First-principles data

compound  symmetry  method  compression modulus [GPa]  experiment
LuCuGe  P63mc  PBEsol  107  -
hexagonal ordered NaBeP0.5As0.5  P-6m2  PBEsol  50  -
LiNbO3-type MgTiO3  R3c  MACE-MPA-0 (machine-learned potential)  155  MgTiO3 (R-3): bulk modulus = 161 GPa (single crystal, high-pressure single-crystal X-ray diffraction)
monoclinic Cu2ZnSnSe3Te  Cm  PBEsol  63  -
orthorhombic CaZn2AlSi  Imm2  PBEsol  74  -
rhombohedral InSiTe3  R-3  PET-OMAD-S+D3(BJ) (machine-learned potential)  38  -
LiAlGe  F-43m  PET-OMAD-S (machine-learned potential)  59  -
tetragonal CaFI  P4/nmm  PBEsol  19  -
orthorhombic GaTaO4  Cmmm  vdW-DF2  172  -
orthorhombic Ga2In5P7  Imm2  PBEsol  70  -
tetragonal TiTa2Al2  P4/mbm  PBEsol  161  -
tetragonal LiBeSb  P4/nmm  PBEsol  54  -
trigonal Ba3S2Te  P-3m1  AM05  38  -
orthorhombic ScNi4Ga  Cmmm  MACE-MPA-0 (machine-learned potential)  147  -
In2Al3P5  Imm2  PET-MAD-S 1.6 (machine-learned potential)  73  -
Cs4Cu4TeSe3  Cm  PBEsol  15  -